Benchmark for Ba4Nd4Zn3PtO15 (P63mc)

Volume: lab: 15.08 Å³/atom (diffraction) | calculated: r2SCAN+rVV10 14.85 Å³/atom; r²SCAN 15.05 Å³/atom